First-principles data

Task: estimate the PET-OMat-S (machine-learned potential) result for intermetallic PdAuZn (space group Cm, #8) ((001)-plane biaxial strain: -2.25%, cell clamped out of plane).
Answer: total energy per atom referenced to zero strain 16.31 meV per atom and mean in-plane normal stress in the tension-positive convention -7.842 GPa

Q: What does DFT-LDA give for half-Heusler BiCoHf (remark: without LO-TO splitting)?
A: The highest phonon wavenumber at q = 0 (without LO–TO splitting) is 229 1/cm.

Q: What does LDA (VWN) give for α-PbO2-type SnO2 (space group Pbcn) (+2.4% biaxial strain in the (001) plane, other dimensions held)?
A: The calculated VBM–CBM gap is 0.8 eV.
In experiments on SnO2 (Pbcn), the band gap is 3.74 eV (film, optical transmission).

Task: estimate the DFT-LDA result for InGaZnO4 (space group R3m) (+1% biaxial strain in the (10-10) plane).
Answer: mean atomic volume 11 Å³ per atom